Simulation summary

compound, space group, measured, method, remark, maximum zone-center phonon frequency (no LO-TO splitting) [1/cm]
ZrW2, Fd-3m, -, DFT (r2SCAN), without LO-TO splitting, 257
BiMgO3, No. 148, -, DFT (r2SCAN), without LO-TO splitting, 586
VP2O6, No. 15, -, r2SCAN+U, without LO-TO splitting, 1274
trigonal rubidium hexafluorogermanate, -, -, DFT (r2SCAN), without LO-TO splitting, 604
DyNiSb, F-43m, -, DFT (r2SCAN), without LO-TO splitting, 174
MgZrSe2, No. 194, -, DFT (r2SCAN), without LO-TO splitting, 345
Sr2ScMoO6, No. 14, -, r2SCAN+U, without LO-TO splitting, 810
Ag2FeF6, No. 12, -, r2SCAN+U, has imaginary modes; without LO-TO splitting, 488
CsTmZnTe3, No. 63, -, r2SCAN+rVV10, without LO-TO splitting, 192
BaSn2F6, C2/c, -, DFT (r2SCAN), has imaginary modes; without LO-TO splitting, 468
Ca4Hf4O11, No. 6, -, DFT (r2SCAN), without LO-TO splitting, 791
NaCd2Zn2P3, No. 166, -, DFT (r2SCAN), without LO-TO splitting, 319
NiTi(PO4)2, No. 146, -, r2SCAN+U, without LO-TO splitting, 1274
KGd(SeO4)2, No. 164, -, DFT (r2SCAN), has imaginary modes; without LO-TO splitting, 976
Sc3CoC4, No. 71, -, DFT (r2SCAN), without LO-TO splitting, 1065
Na2GeS3, No. 14, -, DFT (r2SCAN), without LO-TO splitting, 429
Li4P2S6, P-3m1, -, DFT (r2SCAN), without LO-TO splitting, 609
Sr3Cr2MoO9, No. 164, -, r2SCAN+U, has imaginary modes; without LO-TO splitting, 809
lithium hexafluoroarsenate (LiAsF6), No. 148, "highest zone-centre phonon 712 cm⁻¹ (powder, infrared absorption)", DFT (r2SCAN), without LO-TO splitting, 685
Ba2IrO4, No. 142, -, DFT (r2SCAN), without LO-TO splitting, 668
YPd2O4, I41/a, -, DFT (r2SCAN), without LO-TO splitting, 604
In2GeTe, No. 122, -, r2SCAN+rVV10, without LO-TO splitting, 247
AgPS2, No. 15, -, DFT (r2SCAN), without LO-TO splitting, 486
Nd4N2Se3, C2/c, -, DFT (r2SCAN), without LO-TO splitting, 573
BaSrMgS3, Pnma, -, r2SCAN+rVV10, without LO-TO splitting, 395
tin(II) bromide (SnBr2), No. 176, -, r2SCAN+rVV10, without LO-TO splitting, 182
Cr3SnS8, No. 166, -, DFT (r2SCAN), has imaginary modes; without LO-TO splitting, 329
FeHC5O4, No. 12, -, r2SCAN+U, without LO-TO splitting, 3219
Sr3Al2As4, No. 15, -, r2SCAN+rVV10, without LO-TO splitting, 350
Mn2Sc2O7, Fd-3m, -, r2SCAN+U, without LO-TO splitting, 783
K2Mg(SeO3)2, No. 166, -, DFT (r2SCAN), without LO-TO splitting, 825
Zn3Te2Se, Cc, -, r2SCAN+rVV10, without LO-TO splitting, 212